DFT results

Ti2PSb (P63/mmc), +1% uniaxial strain along [11-20] by r2SCAN => density of states within about 0.2 eV of the Fermi level 0.364 states/eV per atom, energy relative to the unstrained cell 0.777 meV/atom, uniaxial stress, positive in tension 1.499 GPa
tetragonal Hf5Mn3 (P4/mmm) by PET-OMat-S (machine-learned potential) (remark: without LO-TO splitting) => highest zone-center phonon 202 cm⁻¹
rhombohedral VHfCN (R3m) by PBEsol => density of states within about 0.2 eV of the Fermi level 0.438 states/eV per atom, mean Fermi velocity 4.102 10⁵ m/s
monoclinic SnTiSe4 (C2) by rVV10 => formation energy -0.6 eV per atom
rhombohedral SnAt2 (R-3m), on the lattice of PbAt2 by r2SCAN+rVV10 => calculated band gap 1.4 eV
orthorhombic Pt3Se (Cmcm), at 4 GPa by PBEsol => density of states within about 0.2 eV of the Fermi level 0.715 states/eV per atom
cubic Ti3Mo5 (Im-3m) by r2SCAN+rVV10 => density of states within about 0.2 eV of the Fermi level 1.291 states/eV per atom
monoclinic FeNi2S4 (C2/m) by HSE06 (remark: doubtful) => magnetic moment 0.3 μB per atom
tetragonal Ru2Al3 (I4/mmm), -0.75% uniaxial strain along [100] by PBEsol => volume 13 Å³ per atom
Cs3NbSe2Te2 (Fmm2) by PBEsol => volume 43 Å³ per atom
HfNbGe2 (P-6m2), at 5 GPa by HSE12 => density of states within about 0.2 eV of the Fermi level 0.347 states/eV per atom, mean Fermi velocity 7.528 10⁵ m/s
trigonal V2MoO6 (P-31m), on the lattice of Nb2MoO6 by WC => density of states within about 0.2 eV of the Fermi level 0.397 states/eV per atom, spin polarisation near the Fermi level 95.82 %, largest spin moment on one atom 1.458 μB
orthorhombic Y3Pt4As4 (Immm) by r2SCAN+rVV10 => volume 19 Å³ per atom
rhombohedral Sr2AsCl (R-3m) by GLLB-SC => hole mass (harmonic mean over directions) 0.848 m_e
triclinic C9H5N (P-1), at 0.5 GPa by r2SCAN+D3(BJ) => volume 10 Å³ per atom; vs lab value: C9H5N (P-1) at ambient pressure: volume = 11.57 Å³/atom (173 K, diffraction)
cubic LaPd4Zn (F-43m) by GAM => volume 19 Å³ per atom